Computed values

Calculations on cubic RbZnF3 with GGA-PBEsol (remark: without LO-TO splitting) yield a highest-frequency Γ mode without LO–TO splitting of 375 cm⁻¹.
Measurements on unstrained NaNCO (R3m) find a volume of 13.93 Å³/atom (diffraction). Calculations on NaNCO (space group R3m) (-1.2% isotropic strain within the (0001) plane) with r²SCAN yield a volume of 13.5 A^3/atom.